DFT results

Os$_{2}$B$_{3}$ (No. 194) | DFT-r2SCAN (remark: without LO-TO splitting) | highest-frequency Γ mode without LO–TO splitting 749 cm^-1
ordered Mg$_{0.5}$Hg$_{0.5}$S (No. 115) | PET-OMAD-S (machine-learned potential) (remark: without LO-TO splitting) | highest-frequency Γ mode without LO–TO splitting 346 cm^-1
α-Sn (No. 227), +1% equibiaxial strain in (110) | DFT-PBEsol (remark: without LO-TO splitting) | highest-frequency Γ mode without LO–TO splitting 181 cm^-1 [observed: Sn (diamond cubic (alpha-Sn), Fd-3m): highest zone-centre phonon = 198 cm⁻¹ (film, 300 K, Raman spectroscopy)]
Ca$_{2}$SeH$_{2}$ (No. 164) | MACE-MPA-0 (machine-learned potential) (remark: without LO-TO splitting) | highest-frequency Γ mode without LO–TO splitting 872 cm^-1
SrCaCdAsSb (Cmc21), -2% uniaxial strain along [100] | MACE-MPA-0 (machine-learned potential) (remark: without LO-TO splitting) | highest-frequency Γ mode without LO–TO splitting 199 cm^-1
Cu$_{3}$N (No. 182) | DFT-r2SCAN (remark: without LO-TO splitting) | highest-frequency Γ mode without LO–TO splitting 514 cm^-1 [observed: Cu3N (cubic anti-ReO3, Pm-3m): highest zone-centre phonon = 629.1 cm⁻¹ (film, FTIR reflectivity and transmissivity)]
Ti$_{5}$Pt (No. 65) | MACE-MPA-0 (machine-learned potential) (remark: without LO-TO splitting) | highest-frequency Γ mode without LO–TO splitting 203 cm^-1
Hf$_{2}$MnAu (No. 123), lattice parameters set to Hf$_{2}$MoAu values | HSE12s (remark: without LO-TO splitting) | highest-frequency Γ mode without LO–TO splitting 223 cm^-1
TaNi (No. 129) | EAM (force field) (remark: without LO-TO splitting) | highest-frequency Γ mode without LO–TO splitting 232 cm^-1
ScGe$_{2}$ (No. 63), +3.6% uniaxial deformation along [001] | DFT (LDA) (remark: without LO-TO splitting) | highest-frequency Γ mode without LO–TO splitting 273 cm^-1
CsI$_{2}$ (No. 12), +2% equibiaxial strain in (100) | DFT-r2SCAN (remark: without LO-TO splitting) | highest-frequency Γ mode without LO–TO splitting 155 cm^-1
LaPt$_{5}$P (No. 123) | DFT-HSE06 (remark: without LO-TO splitting) | highest-frequency Γ mode without LO–TO splitting 313 cm^-1